Sr₂ZnO₃ (space group Immm)
functional: r²SCAN
remark: without LO-TO splitting
highest-frequency Γ mode without LO–TO splitting: 457 1/cm

Ag₂HgGeSe₄ (space group I4̄)
functional: GGA-PBEsol
remark: without LO-TO splitting
highest-frequency Γ mode without LO–TO splitting: 246 1/cm

B2 CoGa (space group Pm-3m)
functional: WC
remark: without LO-TO splitting
highest-frequency Γ mode without LO–TO splitting: 239 1/cm

Cd₂Sn₃O₈ (space group C2/m), at a pressure of 1.5 GPa
functional: r²SCAN
remark: without LO-TO splitting
highest-frequency Γ mode without LO–TO splitting: 659 1/cm

Zr₄CN₃ (space group R3̄m), sheared by +3% between the [0001] and [11̄00] axes
functional: r²SCAN
remark: without LO-TO splitting
highest-frequency Γ mode without LO–TO splitting: 606 1/cm

Ca₂Zn₄B₄ON (space group Cmmm)
functional: PET-OMat-S (machine-learned potential)
remark: without LO-TO splitting
highest-frequency Γ mode without LO–TO splitting: 1382 1/cm

IrPt2Pd (space group P4/mmm), on the lattice of CoPt2Pd
functional: GGA-PBEsol
remark: without LO-TO splitting
highest-frequency Γ mode without LO–TO splitting: 235 1/cm

CaN2Cl2 (space group C2/m)
functional: vdW-DF-cx
remark: without LO-TO splitting
highest-frequency Γ mode without LO–TO splitting: 2251 1/cm

C15 LaPt₂
functional: vdW-DF3-opt1
remark: without LO-TO splitting
highest-frequency Γ mode without LO–TO splitting: 205 1/cm

InAl₃BiAs₃ (space group Pm)
functional: GGA-PBEsol
remark: without LO-TO splitting
highest-frequency Γ mode without LO–TO splitting: 350 1/cm

Pb₃O₄ (space group Pbam)
functional: r²SCAN
remark: without LO-TO splitting
highest-frequency Γ mode without LO–TO splitting: 516 1/cm
experiment: Pb3O4 (minium, P42/mbc): highest zone-centre phonon 548 cm⁻¹ (powder, 295 K, micro-Raman)

ordered Cd₀.₂₅Hg₀.₇₅Se₀.₅Te₀.₅ (space group Cmm2)
functional: GAM
remark: without LO-TO splitting
highest-frequency Γ mode without LO–TO splitting: 140 1/cm

LiCuGa₂Se₂S₂ (space group C2), +2.4% biaxial strain parallel to (010)
functional: HSE
remark: without LO-TO splitting
highest-frequency Γ mode without LO–TO splitting: 354 1/cm

baddeleyite-type TiO₂ (space group P2₁/c)
functional: CHGNet 0.3.0 (machine-learned potential)
remark: without LO-TO splitting
highest-frequency Γ mode without LO–TO splitting: 725 1/cm
experiment: TiO2 (rutile, P42/mnm): highest zone-centre phonon 826 cm⁻¹ (B2g, highest Raman-active mode)

ZnS (space group P3m1), -1.5% biaxial strain parallel to (101̄0)
functional: PET-OMAD-S+D3(BJ) (machine-learned potential)
remark: without LO-TO splitting
highest-frequency Γ mode without LO–TO splitting: 363 1/cm
experiment: unstrained ZnS (F-43m): highest zone-centre phonon 277 cm⁻¹ (Raman scattering at room temperature)

NaAlSe2 (space group C2/c), +0.8% biaxial strain in the (001) plane
functional: HISS
remark: without LO-TO splitting
highest-frequency Γ mode without LO–TO splitting: 439 1/cm

WPtHg (space group P4/nmm)
functional: HISS
remark: without LO-TO splitting
highest-frequency Γ mode without LO–TO splitting: 232 1/cm

MoPt2-type VPt₂, -2.25% biaxial (010) strain at constant perpendicular cell length
functional: HSE
remark: without LO-TO splitting
highest-frequency Γ mode without LO–TO splitting: 264 1/cm

NaGeO₆I (space group P312)
functional: PET-OMat-S (machine-learned potential)
remark: without LO-TO splitting
highest-frequency Γ mode without LO–TO splitting: 674 1/cm

ordered Cd₀.₂₅Hg₀.₂₅Zn₀.₅S (space group P4̄2m), sheared by +3.6% between the [110] and [001] axes
functional: r²SCAN
remark: without LO-TO splitting
highest-frequency Γ mode without LO–TO splitting: 306 1/cm

CsCl-type KH
functional: PBE0
remark: without LO-TO splitting
highest-frequency Γ mode without LO–TO splitting: 396 1/cm

Na₂GeN₂ (space group I4/mmm), +1.5% biaxial (100) strain at constant perpendicular cell length
functional: r²SCAN
remark: without LO-TO splitting
highest-frequency Γ mode without LO–TO splitting: 963 1/cm

Ti3Se4Te2 (space group P3m1)
functional: rVV10
remark: without LO-TO splitting
highest-frequency Γ mode without LO–TO splitting: 293 1/cm

Sc2O2S (space group P-3m1)
functional: GGA-PBEsol
remark: without LO-TO splitting
highest-frequency Γ mode without LO–TO splitting: 503 1/cm